Calculated properties

SnSi6C (space group P-42m) by GGA-PBEsol => volume 18 Å³ per atom
Co4Zn (space group I4/m), at 16 GPa by r²SCAN => volume 10 Å³ per atom
Ba3Sb2 (space group P-3m1) by DFT-LDA => volume 41 Å³ per atom
LiCaRuGa3 (space group R3m) by r²SCAN => volume 18 Å³ per atom
V6RuMo (space group P4/mmm) by PET-OMAD-S (machine-learned potential) => volume 13 Å³ per atom
Ga4NP2As (space group Cm) by GGA-PBEsol => volume 18 Å³ per atom
Cd2Gd2NiPtGe4 (space group C222) by r²SCAN => volume 19 Å³ per atom
Ba2SrMg2As4 (space group C2/m) by rev-vdW-DF2 => volume 29 Å³ per atom
MgHgTe2 (space group P3m1) by B1WC => volume 34 Å³ per atom
CdMg3S2Te2 (space group Pm), -0.75% isotropic strain within the (001) plane by PET-MAD-S 1.6 (machine-learned potential) => volume 28 Å³ per atom
ZrSnO4 (space group C2/c) by r²SCAN => volume 11 Å³ per atom
HgAlSF (space group P3m1) by vdW-DF3-opt2 => volume 24 Å³ per atom
Y3RuAl3Si2 (space group P-62m) by SG4 => volume 19 Å³ per atom
Be2Si2P3Sb (space group C2) by GGA-PBEsol => volume 18 Å³ per atom
HfGeSe (space group P4/nmm) by GGA-PBEsol => volume 18 Å³ per atom [observed: volume = 18.61 Å³/atom (diffraction)]
BaMg2Sb2 (space group I4/mmm) by optB88-vdW => volume 31 Å³ per atom [observed: BaMg2Sb2 (P-3m1): volume = 31.92 Å³/atom (diffraction)]
Pb2SnSe3 (space group Immm) by r2SCAN+rVV10 => volume 28 Å³ per atom
Nb3In (space group P63/mmc) by rSCAN => volume 19 Å³ per atom [observed: Nb3In (Pm-3n): volume = 18.64 Å³/atom (diffraction)]
AgNO3 (space group R-3c) by r²SCAN => volume 13 Å³ per atom [observed: AgNO3 (Pbca): volume = 12.97 Å³/atom (diffraction)]
SnPbGe2 (space group P3m1) by PET-OMat-S (machine-learned potential) => volume 32 Å³ per atom
SrZn2GeSi (space group Fmm2) by r2SCAN+SOC => volume 20 Å³ per atom
Al6As5Sb (space group P3m1) by GFN1-xTB (tight binding) => volume 22 Å³ per atom
Co2Fe3 (space group C2/m), -2.4% isotropic strain within the (001) plane by PET-OMat-S (machine-learned potential) => volume 11 Å³ per atom
YAuS2 (space group R-3m) by GGA-PBEsol => volume 26 Å³ per atom